lutetium oxybromide (P4/nmm); HSE06; calculated least direct gap 5.49 eV
AtBi2IS2 (Pmm2); r2SCAN+rVV10; volume 36.0 Å³ per atom
Ba3Ge4K (Pmm2); r2SCAN; resistivity at 300 K 95.4 μΩ cm
NiAs-type nickel antimonide, compare: elements; PBEsol; volume in PBEsol 16.83 Å³ per atom; formation energy in PBEsol -0.310 eV per atom [experiment: volume 17.22 Å³/atom (diffraction), formation enthalpy -20 kcal/mol (298 K)]
H2SSc2 (P63/mmc); r2SCAN; density 3.29 g/cm³; energy above competing phases 10 meV/atom; cohesive energy 4.45 eV/atom; states at Fermi level 0.24 per eV per atom
GaTaTc6 (P-6m2); r2SCAN; net moment 0.00 μB per atom
As2Ge2Li4Sr3 (Immm); r2SCAN+rVV10; net moment 0.00 μB per atom
HgNbS2 (P-6m2); r2SCAN+rVV10, for the best-conducting or the mean polarisation; energy of the lowest plasmon for the best-conducting or the mean polarisation 1.50 eV
B30Ba6Na23 (P4/mmm), wavelength: 800, thickness: 10; r2SCAN, from the optical spectrum; plasma energy of the free electrons 3.61 eV
ordered K0.5Na0.5SbS2 (P1), wavelength: 1550; crystal optics for second-harmonic generation (r2SCAN's bands, shifted to HSE06's gap); walk-off of the best phase-matched direction at 1550 nm 8.4 degrees; birefringence at 1550 nm 0.425; shortest phase-matched harmonic 632 nm
Cu3KP4Sc2 (P3m1); r2SCAN+rVV10; net moment 0.00 μB per atom
AgAlCd2Se4 (I-42m); r2SCAN+rVV10 with independent particles and HSE06's gap; electronic permittivity by independent particles 6.02; spread of the onset of absorption between polarisations 0.18 eV; absorption coefficient at 589 nm 2.57 per μm
HfTiSeS5 (Pm); r2SCAN+rVV10; hole mass in the lightest direction 0.77 mₑ; density-of-states mass of the holes 4.39 mₑ; holes' distance to the next band at their edge 0.14 eV; holes' least distance to the next band, among the states near their edge 0.11 eV; distance from the holes' edge to the other spin's 0.00 eV
AcBa2O6Sb (R-3); r2SCAN+rVV10; energy of formation -2.88 eV per atom
lead metavanadate (C2/m); r2SCAN; density 4.90 g/cm³; energy above competing phases 16 meV/atom; cohesive energy 5.53 eV/atom [experiment: PbV2O6 (Pnma): density 5.88 g/cm³]
ClORh (Pmmn); r2SCAN+D4; density 5.26 g/cm³; energy above competing phases 84 meV/atom
B4GdRu6Th (Pmmm); r2SCAN (remark: the magnetic order is undecided); largest atomic moment 7.09 μB; magnetisation 0.00 T; size of the spin polarisation at Fermi level 0.0 %; lead of parallel spins over the best other order -2 meV per magnetic atom
Al2B4Na (Immm); PBEsol; volume 10.0 Å³ per atom
AsTeBr (C2/m); r2SCAN+rVV10, averaged at 300 K; mean hole mass 0.70 mₑ
AsCuNa2 (Cmcm); r2SCAN+rVV10; mean electron mass 0.30 electron masses
Y2Cu2In (P4/mbm); a learned potential, Reuss's bound at 300 K, on a structure that the potential relaxed and DFT didn't; Reuss bulk modulus at 300 K by a learned potential 75.2 GPa
Mg6Ta2CdC (P-3m1); PBEsol; net moment 0.00 μB per atom
GaISeTe2Zn2 (Cm); r2SCAN; volume 30.0 Å³ per atom
KZn4AsP2 (R3m); r2SCAN; hole mass in the heaviest direction 5.79 mₑ; holes' distance to the next band at their edge 0.00 eV; electrons' least distance to the next band, among the states near their edge 0.98 eV; holes' least distance to the next band, among the states near their edge 0.00 eV; complexity factor of the electrons 16.8